[r²SCAN] Gd3Ga2 in P4/mbm, no. 127: shear modulus μ = 24.8 GPa, elastic modulus (E) = 66 GPa
[r²SCAN] Cs4Pb9 in I4mm, no. 107: ΔHf = -0.31 eV per atom
[HSE] γ-Fe2SiO4 in Fd-3m, no. 227: calculated bandgap energy = 3.10 eV
[r²SCAN] pyrite-type NiSe2: cell volume per atom = 18.2 A^3/atom [experiment: volume = 17.67 Å³/atom (diffraction)]
[r²SCAN] MgMnS2 in R-3m, no. 166: ΔHf = -1.36 eV per atom
[r²SCAN] Cs4Sc3F13 in P4/mmm: volumetric mass density = 3.90 g/cm³, E_coh = 5.08 eV per atom
[r²SCAN+rVV10] AgCu3S5 in P-6m2, no. 187: volumetric mass density = 4.71 g/cm³, energy relative to competing phases = 74 meV per atom, E_coh = 3.59 eV per atom, DOS at the Fermi level = 0.45 per eV per atom
[r²SCAN] SrCaSi in Pnma, no. 62: volumetric mass density = 2.85 g/cm³, energy relative to competing phases = -19 meV per atom, E_coh = 3.40 eV per atom
[r²SCAN] Mg3Rh in C2/m: cell volume per atom = 18.1 A^3/atom [experiment: Mg3Rh (P63cm): volume = 18.62 Å³/atom (diffraction)]
[GGA-PBE] MnCoAs in Pnma: largest site-resolved magnetic moment = 2.98 Bohr magnetons, magnetisation μ0M = 0.94 T, Fermi-level spin polarization magnitude = 42 %, magnetic energy difference ΔE = E_other − EFM (lowest-energy other order) = 106 meV per magnetic atom
[r²SCAN+rVV10] TcOF2 in I4/mcm, no. 140: largest site-resolved magnetic moment = 1.26 Bohr magnetons, magnetisation μ0M = 0.00 T, magnetic energy difference ΔE = E_other − EFM (lowest-energy other order) = -182 meV per magnetic atom
[r²SCAN] LaRhGe in P213, no. 198: magnetic moment per atom = 0.00 Bohr magnetons per atom
[r²SCAN+rVV10] NaTc2Te2I in Imm2, no. 44: calculated bandgap energy = 0.84 eV
[r²SCAN] Cs2KOsO5F in P4mm, no. 99: calculated bandgap energy = 1.64 eV
[HSE] Y2NCl3 in P21/m, no. 11: calculated smallest direct gap = 4.22 eV, volumetric mass density = 3.67 g/cm³, energy relative to competing phases = 13 meV per atom
[r²SCAN+rVV10] CsMgInBi2 in I-4m2, no. 119: volumetric mass density = 6.41 g/cm³, E_coh = 2.54 eV per atom, DOS at the Fermi level = 0.006 per eV per atom
[r²SCAN] GdFe2Si2 in I4/mmm, no. 139: ΔHf = -0.55 eV per atom
[r²SCAN+rVV10] Na6OTe2 in Fm-3m, no. 225: magnetic moment per atom = 0.00 Bohr magnetons per atom
[r²SCAN] Li2HfV2O5 in C2/m: magnetic moment per atom = 0.00 Bohr magnetons per atom
[r²SCAN] NaCoN in P42/mmc: magnetic moment per atom = 0.00 Bohr magnetons per atom
[HSE] HfO2 in C2/c, no. 15: magnetic moment per atom = 0.00 Bohr magnetons per atom
[r²SCAN] Pt3Ga in I4/mcm, no. 140: compression modulus = 233 GPa
[PBEsol+DMFT at 600 K] Cs4Ni3IrO8 in Amm2, double counting: following, kelvin: 600: percentage of magnetic-ion-derived states at the poorer edge of the DMFT gap Eg, reported as 0 if Eg is zero or set by a wide band = 0.0 %
[r²SCAN+U] CeCu3Co4O12 in Im-3, no. 204: largest site-resolved magnetic moment = 0.31 Bohr magnetons, magnetisation μ0M = 0.03 T, Fermi-level spin polarization magnitude = 38 %, magnetic energy difference ΔE = E_other − EFM (lowest-energy other order) = 9 meV per magnetic atom